Computed values

GeTe2 (Fdd2), +1.5% biaxial strain in the (001) plane by PET-OMat-S+D3(BJ) (machine-learned potential) (remark: without LO-TO splitting) => maximum zone-center phonon frequency (no LO-TO splitting) 247 1/cm
PtTa (R-3m, rhombohedral) by WC (remark: doubtful: it includes the strain energy of another functional's geometry) => relative energy vs. the P4/mmm polymorph 301.9 meV per atom
HfVGa (P4/nmm) by PET-OMat-S (machine-learned potential) => formation energy per atom -0.3 eV per atom
SnIn2S2Te2 (R3m) by LDA => density of states N(E) averaged over approximately E_F ± 0.2 eV 0.269 states/eV per atom
wurtzite CdS (P63mc, hexagonal), uniaxially strained by -2% along [0001] by r²SCAN+D3(BJ)-ATM => atomic volume 25 Å^3/atom; vs lab value: unstrained CdS (P63mc): volume = 25.12 Å³/atom (diffraction)
Ga3InS2SeTe (Cm, monoclinic) by HSE06+D3(BJ) => harmonic average of the effective mass of holes over crystal directions 0.294 m_0, Hill-averaged shear modulus G_H 20.08 GPa, E_Hill 50.31 GPa, maximum zone-centre vibrational frequency of the computational cell 343.1 1/cm, ΔE_mix vs. Cm Ga4TeSeS2 and Cm In4TeSeS2 19.35 meV per atom, Poisson's ratio (Hill) 0.252
Pd5Ru (P-62m, hexagonal) by r2SCAN (remark: doubtful: two programs disagree under PBEsol) => formation energy per atom 0.2 eV per atom
CsRbHCl (R3m) by r2SCAN => atomic volume 35 Å^3/atom
Be4OSe3 (P-43m, cubic), with the lattice vectors of Be4S3O by HSE06 => computed electronic band gap 2.3 eV
Al2Ru (I4/mmm, tetragonal), uniaxially strained by +0.75% along [001] by r2SCAN => ΔE vs. the undeformed cell 0.539 meV per atom, uniaxial stress (tension positive) 1.657 GPa
AlGaN2 (P4/nmm, tetragonal), under an applied pressure of 10 GPa by r2SCAN => volumetric change -3.507 %
Ge3HfO8 (P2/m) by r2SCAN => mean distance d_avg of the 6 nearest atoms from the Hf site 2.045 Å
Al2AsGaP2 (I-4m2, tetragonal), uniaxially strained by +3% along [110] by PBEsol+D3 => computed electronic band gap 1.3 eV
CuPtW2 (P4/mmm, tetragonal) by LDA => atomic volume 14 Å^3/atom
KNa2Au3P2 (R-3m) by vdW-DF => atomic volume 25 Å^3/atom
CO2Ta2W (Amm2, orthorhombic) by SCAN (remark: doubtful: it includes the strain energy of another functional's geometry) => formation energy per atom -0.9 eV per atom